Simulation summary

In4AlP4Sb (I-4m2, no. 119), substitutional Ge impurity at the P site (next to 4 In), 1 in every 12 substituted
functional: DFT-r2SCAN
computed widest gap near the Fermi level: 0.589 eV
computed gap between filled and empty levels: 0.000 eV

Ba-Mg-Ag-Zn compound BaMg2AgZn (I4mm, no. 107), (1 0 0) slab, thickness t = 9.1 Å
functional: HISS
work function: 3.1 eV

β-MoB2, substitutional Sc impurity at the Mo site, 1 in every 8 substituted
functional: BEEF-vdW
density of states within about 0.4 eV of the Fermi level: 0.263 states/eV per atom

BaMnCO3F2 (P6_3/m, no. 176), substitutional Sr impurity at the Ba site, 1 in every 6 substituted
functional: DFT-PBEsol
substitution energy: 0.5 eV

Ti-V-Au compound Ti2VAu (P4_2/mmc, no. 131)
functional: DFT-r2SCAN
density of states within about 0.4 eV of the Fermi level: 0.955 states/eV per atom

TiWSi (titanium tungsten silicide) (Pnma, no. 62), (0 0 1) slab, thickness t = 8.0 Å
functional: DFT-r2SCAN
work function: 4.5 eV

Mo6MnTe6 (molybdenum manganese telluride) (C2/m, no. 12), neutral O interstitial defect, 26-atom supercell, elemental reference states
functional: rVV10
remark: not the ground state
defect formation energy: -0.7 eV

Mg3Ru3Ga2B (magnesium ruthenium gallium boride) (P31m, no. 157), substitutional Hg impurity at the Ga site, 1 in every 6 substituted
functional: DFT-r2SCAN
substitution energy: 1.2 eV

NbW2MoB4 (niobium tungsten molybdenum boride) (Amm2, no. 38), neutral W vacancy, 24-atom supercell, elemental reference states
functional: PET-MAD-S 1.6 (machine-learned potential)
defect formation energy: 2.0 eV

HfTiO4 (I41md)
functional: TPSS
remark: doubtful: it includes the strain energy of another functional's geometry
energy of formation: -3.3 eV/atom
lab value: HfTiO4 (orthorhombic alpha-PbO2 type, disordered, Pbcn): formation enthalpy -2034 kJ/mol (powder, 298 K, oxide-melt solution calorimetry with tabulated oxide enthalpies)

Na3InSb2 (sodium indium antimonide) (P2_1/c, no. 14), substitutional Sn impurity at the Sb site (site 3 of 4), 1 in every 16 substituted
functional: r2SCAN+rVV10
net spin moment of the cell: 1 μB
largest spin moment on one atom: 0.261 μB

Mo4MnB2Si (Fmmm, no. 69)
functional: DFT-r2SCAN
remark: not the ground state
density of states within about 0.4 eV of the Fermi level: 0.530 states/eV per atom
spin polarisation near the Fermi level: 19.31 %
largest spin moment on one atom: 2.741 μB

InGa2V3C3Ge3, two-dimensional structure
functional: DFT-r2SCAN
remark: doubtful
work function: 4.0 eV

Mg2HfSnO6 (R3), neutral Mg vacancy (site 2 of 2), 40-atom cell, from the pure elements
functional: DFT-HSE06
defect formation energy: 9.6 eV

Pd-Au-In compound Pd8AuIn2 (C2/m, no. 12), (1 0 0) slab, thickness t = 13.4 Å
functional: DFT-PBEsol
work function: 4.5 eV

Cd2BiAsO6 (Cmc2_1, no. 36)
functional: r2SCAN0+SOC
computed widest gap near the Fermi level: 4.728 eV
computed gap between filled and empty levels: 4.728 eV

BeCu2I4 (beryllium copper iodide) (I-42m, no. 121)
functional: DFT-PBEsol
bulk modulus: 28 GPa

Mn-Al compound MnAl5 (P2_1/m, no. 11), substitutional Pb impurity at the Al site (site 4 of 4), 1 in every 30 substituted
functional: DFT-r2SCAN
lattice constant a: 3.193 Å
lattice constant b: 8.370 Å
lattice constant c: 6.972 Å
mean distance from the doped site to its 2 nearest neighbours: 2.679 Å
change in volume per atom: 2.458 %

Cu3Co (R-3m)
functional: MACE-MPA-0 (machine-learned potential)
volume: 12 Å³/atom

AgS2TaO7 (Cmcm, no. 63)
functional: MACE-MPA-0+D3(BJ) (machine-learned potential)
energy of formation: -1.7 eV/atom

Mg-Zn-Ga compound MgZnGa6 (P4/mmm, no. 123), substitutional Sn impurity at the Ga site (next to 8 Ga, 2 Mg and 2 Zn), 1 in every 24 substituted
functional: DFT (LDA)
density of states within about 0.4 eV of the Fermi level: 0.350 states/eV per atom

Ta-Mo compound Ta3Mo (Imma, no. 74), (0 0 1) slab, thickness t = 9.2 Å
functional: DFT-HSE06
work function: 5.0 eV

Ba2Hf3O8 (barium hafnium oxide) (C2/m, no. 12), (1 1 0) slab, thickness t = 17.1 Å
functional: DFT-PBEsol
surface energy: 0.9 J/m2

Sr-Ca-Al compound Sr4CaAl9 (R-3m, no. 166)
functional: optB88-vdW
remark: doubtful: it includes the strain energy of another functional's geometry
energy of formation: -0.3 eV/atom

ZrPd2In, (110) film, about 7 Å thick
functional: DFT-PBEsol
density of states within about 0.2 eV of the Fermi level: 0.757 states/eV per atom

La2O (lanthanum oxide) (P4/mmm, no. 123)
functional: DFT-HSE06
density of states within about 0.4 eV of the Fermi level: 0.761 states/eV per atom

Ta-Mn-Ni compound TaMnNi6 (P4/mmm, no. 123)
functional: BEEF-vdW
computed band gap: 0.0 eV

K2Pb2AsSb (P3m1)
functional: DFT-PBEsol
hole mass (harmonic mean over directions): 0.372 m_e
shear modulus (Hill average): 12.05 GPa
Young's modulus (Hill average): 30.44 GPa
elastic constant C11: 42.23 GPa
elastic constant C12: 15.47 GPa

Ba8Sb5Te (I-4, no. 82), neutral N interstitial defect, 28-atom supercell, elemental reference states
functional: DFT-PBEsol
defect formation energy: 1.1 eV

Mg-Bi compound Mg8Bi (I4/mmm, no. 139), (1 0 0) slab, thickness t = 9.7 Å
functional: WC
remark: doubtful: it includes the strain energy of another functional's geometry
surface energy: 0.8 J/m2

SrAgBiSe3 (strontium silver bismuth selenide) (P2_1/m, no. 11), (0 1 0) slab, thickness t = 10.4 Å
functional: HISS+SOC
computed smallest direct gap: 1.904 eV

In2Ga5GeP2Sb6 (Cm, no. 8), pair arrangement: intermediate
functional: DFT-r2SCAN
lattice constant a: 12.27 Å
lattice constant b: 17.16 Å
lattice constant c: 10.44 Å
shortest distance between the two Ge atoms: 4.971 Å